## A15 Cr<sub>3</sub>Ir, Nb<sub>Cr</sub> defect, 1/24 substitution
r2SCAN+rVV10 results
ΔE<sub>sub</sub>: -0.27 eV

## Rb1 Sb1(010) surface (No. 14), film 17.9 angstroms in thickness
optPBE-vdW results
remark: doubtful: it includes the strain energy of another functional's geometry
γ<sub>surf</sub>: 0.38 J m⁻²

## Ba2 H2 Se1(10-11) surface (No. 164), film 17.3 angstroms in thickness
HISS results
CBM depth below vacuum: 0.66 eV

## As2 Ba1 Ge1 O8 (No. 12)
PBE0 results
computed widest gap in the density of states around E<sub>F</sub>: 5.878 eV
computed energy of the lowest unoccupied state relative to the highest occupied state: 5.878 eV

## Mn28Co (I-43m)
GGA-PBEsol results
electronic density of states near the Fermi level (within about 0.4 eV): 1.292 states/eV per atom
spin polarization ratio near the Fermi energy: 3.47 %
largest local magnetic moment (spin contribution): 1.629 Bohr magnetons

## Br1 F2 K1 Pb1 (No. 63)
HISS results
computed minimum vertical band gap: 5.717 eV

## Po1 S2 (No. 225)
v2-sregTM results
electronic density of states near the Fermi level (within about 0.4 eV): 0.264 states/eV per atom

## NaCl-type neptunium arsenide(001) surface, film 8.6 angstroms in thickness
r²SCAN results
γ<sub>surf</sub>: 0.67 J m⁻²

## δ-chromium, Y<sub>Cr</sub> defect (12-fold site), 1/32 substitution
revTPSS results
electronic density of states near the Fermi level (within about 0.4 eV): 0.958 states/eV per atom

## Ti5Si3O (P63/mcm)
HISS results
electronic density of states near the Fermi level (within about 0.4 eV): 0.336 states/eV per atom

## Cu3Au-type MgPt<sub>3</sub>(111) surface, film 11.3 angstroms in thickness
GGA-PBEsol results
γ<sub>surf</sub>: 1.74 J m⁻²

## tungsten (W)
GGA-PBEsol results
cell volume per atom: 15.7 Å³/atom
measured: volume = 15.85 Å³/atom (298 K, diffraction)

## H6 K1 Rh1 Sr1 (No. 216)
PET-OMat-S (machine-learned potential) results
polycrystalline longitudinal elastic wave velocity v<sub>l</sub>: 4.068 km s⁻¹
polycrystalline transverse sound velocity: 2.278 km s⁻¹
Θ<sub>D</sub> (elastic): 320.4 K

## Ge1 O10 Sb3 Sn1 (No. 5)
GGA-PBEsol results
computed electronic band gap: 0.00 eV

## Fe1 Ni1(001) surface (No. 141), film 12.4 angstroms in thickness
r²SCAN results
mean NN distance: 2.460 Å
vertical distance between the film's topmost and bottommost nuclei: 11.21 Å
minimum distance between any two atoms: 2.419 Å

## Cr1 Ga2 S4 (No. 164), two-dimensional crystal, layer count 1
rVV10 results
cleaving energy: 0.40 J m⁻²